21R-SiC in R3m (+3.6% biaxial strain in the (0001) plane) was studied in GFN1-xTB (tight binding), where its hole mass (harmonic mean over directions) equals 0.765 m_e. As measured, SiC (6H, P63mc) has a hole mass of 1 m_e (p-type, Hall measurements). Within rev-vdW-DF2, HfMoSe3Te in P3m1 is found to have a density of states within about 0.2 eV of the Fermi level of 0.378 states/eV per atom. Within PBE+U, Li6Mn2GeF18 in P321 is found to have a volume of 10.9 Å³ per atom. Within PBE, Sc2InHf2N5 in R-3m is found to have a volume of 13.1 Å³ per atom. ZrGeO4 in Cmmm was studied in HSE06@PBE, where its theoretical band gap equals 3.33 eV. Within PBE, Ge3Sn3N8 in C2 is found to have a mean electron mass of 0.13 electron masses. Within LDA, PtCoSi2 in Pmc21 (under uniaxial strain of +2.4% in the [100] direction) is found to have a volume of 12.9 Å³ per atom. LiNbO3-type magnesium metasilicate ((0001) in-plane biaxial strain of -2.4%) was studied in MACE-MPA-0 (machine-learned potential), where its volume equals 8.4 Å³ per atom. Measurements on unstrained MgSiO3 (Pbca) find a volume of 10.41 Å³/atom (diffraction). Ru3Pt in Pm-3m (on the lattice of Fe3Pt) was studied in PBEsol, where its density of states within about 0.2 eV of the Fermi level equals 0.839 states/eV per atom, its mean Fermi velocity equals 6.842 10⁵ m/s, its shear modulus (Hill average) equals 291.9 GPa, its Young's modulus (Hill average) equals 743.5 GPa, its elastic constant C11 equals 819.2 GPa and its elastic constant C12 equals 412.2 GPa. A nanosheet of CrNbS4 was studied in LDA (remark: not the ground state), where its work function equals 5.62 eV. Within PBE, Hf2Ti2C3N in R3m (P = 12 GPa) is found to have a density of states within about 0.2 eV of the Fermi level of 0.179 states/eV per atom. Within MACE-MPA-0 (machine-learned potential), Mn2Fe3PtNi4 in P4mm is found to have a bulk modulus of 145 GPa.